Computed values

AsP3S6 (P21/m) / HSE06+D3 / net magnetization: 0.00 Bohr magnetons per atom
Ag16Cd7RuSi8Te8Se24 (Cm) / r²SCAN+rVV10 / mean atomic volume: 26.3 Å³/atom
CrTa12O33 (C2) / r2SCAN / formation energy: -2.99 eV atom⁻¹
yttrium oxytungstate (P42/mnm) / r²SCAN, harmonic / frequency of the lowest-lying optic mode at the Brillouin-zone centre (r²SCAN, imaginary taken as negative): 71 cm⁻¹ / highest Γ-point phonon frequency without LO-TO splitting (r2SCAN): 842 cm⁻¹ / r2SCAN minimum phonon frequency ω_min over cell-doubling modes (< 0 if imaginary): 21 cm⁻¹ / r²SCAN minimum phonon frequency (negative if imaginary, otherwise set to 0): 0 cm⁻¹ / maximum phonon wavenumber at the r2SCAN level: 842 cm⁻¹ / r²SCAN mean phonon frequency: 346 cm⁻¹
KEuCo4P4 (Cmmm) / r2SCAN / computed band gap: 0.00 eV
Mn3Pt4Al (I4/mmm) / r2SCAN / net magnetization: 0.00 Bohr magnetons per atom
copper vanadium selenide (P-43m) / r²SCANh / net magnetization: 0.00 Bohr magnetons per atom
K2Zn7Sn2As8 (P-4m2) / r²SCAN+rVV10 / formation energy: -0.32 eV atom⁻¹
TaW5TcO21 (P21), spin-restricted / r2SCAN / D_calc: 6.47 g/cm3 / cohesive energy E_c: 6.30 eV atom⁻¹
Ta2VRe3 (P63/mmc) / r2SCAN / bulk elastic modulus: 290 GPa
YPd5Al2 (I4/mmm) / r2SCAN / D_calc: 8.92 g/cm3 / E_hull (compound itself excluded from the hull): -36 meV atom⁻¹ / cohesive energy E_c: 4.93 eV atom⁻¹ / electronic density of states at the Fermi level N(E_F): 0.24 per eV per atom
(310) Mn6Ti8O25 surface (Pm-3m) / r²SCAN+rVV10 (remark: perhaps lowered by a distortion) / surface energy: 1.16 J/m2
monoclinic silver monoxide / HSE06 / computed smallest direct band-gap energy E_g,dir: 1.09 eV / computed band gap with SOC: 0.85 eV; vs experimental value: band gap = 1.1 eV (upper end of a quoted experimental range)
PbZn(BO3)2 (P2/c) / HSE06 / computed smallest direct band-gap energy E_g,dir: 2.82 eV / computed band gap with SOC: 2.71 eV
Ti2GeO6 (P42/mnm) / r2SCAN / D_calc: 4.85 g/cm3 / E_hull (compound itself excluded from the hull): 34 meV atom⁻¹ / cohesive energy E_c: 6.16 eV atom⁻¹
Ti12O23(O2) (C2/m), neutral titanium vacancy / r2SCAN / change in total cell magnetization due to one vacancy: 2 μB